First-principles data

TiReSe4 [P-6m2], at 1.5 GPa by PBE+D3(BJ) -> density of states within about 0.2 eV of the Fermi energy 0.707 states/eV per atom, spin polarization around the Fermi energy 22.98 %, max. atomic spin moment m_s 0.246 μB
Al2Cu [P4/mmm] by LDA -> density of states within about 0.2 eV of the Fermi energy 0.273 states/eV per atom, avg. Fermi velocity v_F 11.16 10⁵ m/s, relative energy vs. the C2/m polymorph 22.90 meV/atom
SnPbGe2 [P-4m2] by revPBE (remark: doubtful) -> density of states within about 0.2 eV of the Fermi energy 0.094 states/eV per atom
ZrTi3Si2Ge2 [Pm], +0.8% biaxial strain in the (010) plane by r2SCAN -> density of states within about 0.2 eV of the Fermi energy 0.404 states/eV per atom, elastic strain energy 1.653 meV/atom, average in-plane stress (tensile positive) 2.098 GPa
NiAs-type MoN [P63/mmc], +2.25% biaxial strain in the (0001) plane, other dimensions held by PBE -> density of states within about 0.2 eV of the Fermi energy 0.512 states/eV per atom, avg. Fermi velocity v_F 6.487 10⁵ m/s, elastic strain energy 23.22 meV/atom, average in-plane stress (tensile positive) 15.51 GPa
NbFe3 [Fm-3m], on the lattice of NbW3 by PBE -> density of states within about 0.2 eV of the Fermi energy 0.942 states/eV per atom, avg. Fermi velocity v_F 3.406 10⁵ m/s, spin polarization around the Fermi energy -14.33 %, max. atomic spin moment m_s 2.810 μB
LuTi2S4I [P4/mmm] by PBE -> density of states within about 0.2 eV of the Fermi energy 0.539 states/eV per atom
CoNi3Ge2Si2 [Pm], -2.25% biaxial strain in the (001) plane by LDA -> density of states within about 0.2 eV of the Fermi energy 0.322 states/eV per atom
La2Co3 [Cmce] by r²SCAN+rVV10 -> density of states within about 0.2 eV of the Fermi energy 0.880 states/eV per atom, spin polarization around the Fermi energy -27.97 %, max. atomic spin moment m_s 1.261 μB; vs expt.: ordered moment 0.35 μB (powder, for Co, neutron diffraction)
NbMoN2 [P-3m1], at 5 GPa by SCAN -> density of states within about 0.2 eV of the Fermi energy 0.385 states/eV per atom, avg. Fermi velocity v_F 6.256 10⁵ m/s
Cd2LaTaN4 [I-4m2], at 12 GPa by TPSS -> density of states within about 0.2 eV of the Fermi energy 0.067 states/eV per atom
Ta2Nb3P5 [C2/m] by TPSS -> density of states within about 0.2 eV of the Fermi energy 0.642 states/eV per atom
Pd2MnNiO4 [P2/m] by r2SCAN -> density of states within about 0.2 eV of the Fermi energy 0.264 states/eV per atom, spin polarization around the Fermi energy 23.77 %, max. atomic spin moment m_s 3.012 μB
praseodymium(III) nitride [Fm-3m], -0.5% biaxial strain in the (001) plane by PBEsol -> density of states within about 0.2 eV of the Fermi energy 3.376 states/eV per atom, avg. Fermi velocity v_F 0.632 10⁵ m/s, spin polarization around the Fermi energy 93.04 %, max. atomic spin moment m_s 1.667 μB, elastic strain energy 0.879 meV/atom, average in-plane stress (tensile positive) -1.505 GPa
ZnScZr2 [Pmm2], at 6 GPa by vdW-DF-C09 -> density of states within about 0.2 eV of the Fermi energy 1.017 states/eV per atom
TiCuSb [P63/mmc], on the lattice of TiCuBi by r2SCAN -> density of states within about 0.2 eV of the Fermi energy 0.571 states/eV per atom, spin polarization around the Fermi energy 41.74 %, max. atomic spin moment m_s 0.986 μB
K2Mg3Ga3 [R3m] by PBEsol -> density of states within about 0.2 eV of the Fermi energy 0.307 states/eV per atom
TiS2 [P-3m1], +1.2% uniaxial strain along [1-100] by LDA -> density of states within about 0.2 eV of the Fermi energy 0.205 states/eV per atom, avg. Fermi velocity v_F 3.798 10⁵ m/s, elastic strain energy 1.183 meV/atom, longitudinal stress in uniaxial tension (+) or compression (−) 1.846 GPa
HgPSe2 [R-3m] by r2SCAN -> density of states within about 0.2 eV of the Fermi energy 0.465 states/eV per atom, avg. Fermi velocity v_F 7.014 10⁵ m/s
CdSnO2 [P-6m2] by LDA -> density of states within about 0.2 eV of the Fermi energy 0.227 states/eV per atom
Ni3Sn [P63/mmc] by PBEsol (remark: doubtful) -> density of states within about 0.2 eV of the Fermi energy 0.584 states/eV per atom
Au2InSb [P2_1/m] by PBEsol (remark: doubtful) -> density of states within about 0.2 eV of the Fermi energy 0.476 states/eV per atom
ruthenium(IV) sulfide [P6_3/mmc] by r2SCAN -> density of states within about 0.2 eV of the Fermi energy 0.805 states/eV per atom
V3Mn3Sn2 [Amm2] by r2SCAN (remark: doubtful) -> density of states within about 0.2 eV of the Fermi energy 0.823 states/eV per atom, spin polarization around the Fermi energy 23.17 %, max. atomic spin moment m_s 2.511 μB
Ti2CN [P4/mmm] by PBEsol -> density of states within about 0.2 eV of the Fermi energy 0.309 states/eV per atom, avg. Fermi velocity v_F 6.075 10⁵ m/s
SnGe [F-43m] by LDA (remark: doubtful) -> density of states within about 0.2 eV of the Fermi energy 0.042 states/eV per atom
rutile niobium(IV) oxide [P4_2/mnm], at 6 GPa by PBEsol -> density of states within about 0.2 eV of the Fermi energy 0.480 states/eV per atom
Ta4WC5 [R-3m] by PBEsol -> density of states within about 0.2 eV of the Fermi energy 0.397 states/eV per atom
Fe2MnPd3Ni2 [Pmmm] by PBEsol (remark: not the ground state) -> density of states within about 0.2 eV of the Fermi energy 0.940 states/eV per atom, spin polarization around the Fermi energy -3.93 %, max. atomic spin moment m_s 2.787 μB
NbSi4C3Ge2 [P3m1], at 12 GPa by PBE -> density of states within about 0.2 eV of the Fermi energy 0.344 states/eV per atom
AgCuIn4 [I422] by LDA -> density of states within about 0.2 eV of the Fermi energy 0.375 states/eV per atom
LiTi3S6 [P-3m1], +3% biaxial strain in the (0001) plane by GFN1-xTB (tight binding) (remark: doubtful: it relaxed to a cell whose proportions differ from the given one's by over 8%) -> density of states within about 0.2 eV of the Fermi energy 1.216 states/eV per atom, elastic strain energy 10.57 meV/atom, average in-plane stress (tensile positive) 3.227 GPa